First-principles data

We ran DFT-PBEsol on SnMgTe in F-43m and found that its density is 4.765 g/cm³, its mean distance to the nearest neighbour is 3.129 Å, its lattice constant a is 7.226 Å and its mean distance from the Sn site to its 8 nearest neighbours is 3.129 Å.
When Ta2SrBaO6 in P4/mmm (+2.4% shear strain between [001] and [110]) is calculated with DFT (r2SCAN), the resistivity at 300 K is 10.0 μΩ cm.
When RuScSr2O6 in Fm-3m (on the lattice of Ba2ScRuO6) is calculated with DFT (LDA), the magnetic moment is 0.17 μB/atom.
We ran DFT-PBEsol on PdKRbBr4 in Pmmm (at 1.5 GPa) (remark: without LO-TO splitting) and found that its highest zone-center phonon is 262 cm-1.
We ran DFT-PBEsol on Cs2SnS2O8 in R-3m (remark: without LO-TO splitting) and found that its highest zone-center phonon is 1141 cm-1.
When SnTiZn2O6 in R3 (on the lattice of Zn2HfSnO6) is calculated with GW (G0W0@PBEsol), the calculated smallest direct gap is 4.079 eV.
We ran DFT-PBEsol on Pt3Ti2ZrSi3 in P3m1 (+2% biaxial strain in the (0001) plane, other dimensions held) and found that its energy relative to the unstrained cell is 16.72 meV/atom and its mean in-plane stress, positive in tension is 7.393 GPa.
When cubic boron arsenide (-1.5% uniaxial strain along [001]) is calculated with DFT-PBEsol (remark: without LO-TO splitting), the highest zone-center phonon is 698 cm-1. When unstrained BAs (zinc blende, F-43m) is measured, the highest zone-centre phonon is 697.7 cm⁻¹ (single crystal, Raman spectroscopy).
When AgNCO in Cmcm is calculated with rVV10, the calculated smallest direct gap is 2.066 eV.
We ran DFT (r2SCAN) on ZnSn2Pb2Te5 in P3m1 (remark: doubtful) and found that its electron effective mass is 0.19 m_e.
We ran rVV10 on Sn3S4Se2 in C2/m (remark: without LO-TO splitting) and found that its highest zone-center phonon is 294 cm-1.
We ran BEEF-vdW on Ni2CoTa in Fmmm and found that its volume is 12.4 Å³/atom.
We ran Stillinger-Weber (force field) on Hg2Cd3SeTe4 in R3m and found that its bulk modulus is 44 GPa.
We ran DFT-PBEsol on Mo2TiCN2 in I4mm and found that its volume is 10.1 Å³/atom.
We ran DFT-PBEsol on BeZn3Te4 in P-4m2 and found that its lowest optical phonon at the zone centre (negative if imaginary) is 48.36 cm⁻¹, its mean electronic relative permittivity is 8.625, its long-wavelength refractive index (mean over directions) is 2.937 and its birefringence (extraordinary less ordinary index) is 0.001.
We ran SevenNet-l3i5 (machine-learned potential) on GaTa2C MAX phase and found that its volume is 14.4 Å³/atom.